DFT results

[DFT-HSE06] B1 calcium polonide: calculated smallest direct band-gap energy E_g,dir = 2.41 eV, calculated band-gap energy (incl. SOC) = 1.26 eV, mass density = 5.92 g/cc, E_hull (compound itself excluded from the hull) = -453 meV atom⁻¹; vs measured: density 6.04 g/cm³ (halite type)
[r2SCAN+U] kosmochlor (NaCrSi2O6): B_0 = 133 GPa; vs measured: bulk modulus 134 GPa (with a fitted pressure derivative of 2.0, by high-pressure x-ray diffraction, on a single crystal)
[DFT-r2SCAN] RbPO3 (P21/c): net spin moment = 0.00 μB per atom
[r2SCAN+rVV10] tetragonal CdZnSn2As4 (I-4, no. 82), (211)-oriented surface: surface energy σ = 0.75 J/m2
[Boltzmann equation in r2SCAN+U] cubic Ni2GeO4 (nickel germanate) (Fd-3m, no. 227), temperature: 300, grain: 1: mean relative phonon linewidth at 300 K (BTE, r2SCAN+U) = 0.93 %, off-diagonal share of the phonon thermal conductivity at 300 K in an r2SCAN+U BTE calculation = 1.49 %
[DFT-r2SCAN] rhombohedral BiAlO3 (R3c): net spin moment = 0.00 μB per atom
[DFT-r2SCAN] LaSiBO5 (P31): B_0 = 149 GPa
[DFT-r2SCAN] orthorhombic NbV2C (Cmmm, no. 65): mass density = 6.75 g/cc, E_hull (compound itself excluded from the hull) = 63 meV atom⁻¹, cohesive energy E_c = 6.23 eV/atom, electronic DOS g(E_F) = 0.54 per eV per atom